DFT results

V₆NiGe (#200)
functional: SevenNet-l3i5 (machine-learned potential)
bulk modulus: 182 GPa

epsilon-FeSi, (110) plane strained biaxially by -4.5%
functional: N12
volume: 10.3 Å³ per atom

IrCu₁₅ (#187)
functional: DFT-HSE06
volume: 12.2 Å³ per atom

Sn₂BO₃Br (#150)
functional: AM05
remark: without LO-TO splitting
top optical phonon: 1208 cm⁻¹

Y₂Ag₄In₃ (#164)
functional: HSE12
theoretical band gap: 0.00 eV

Rh₅Ni₂ (#139), under 6 GPa
functional: DFT-PBEsol
volume: 12.4 Å³ per atom

C₃H₆NSb (#15), under 1 GPa
functional: BEEF-vdW
volume: 12.2 Å³ per atom
experiment: C3H6NSb (C2/c) at ambient pressure: volume 12.48 Å³/atom (173 K, diffraction)

Sr₂SnP₂ (#71)
functional: DFT-PBEsol
theoretical band gap: 0.00 eV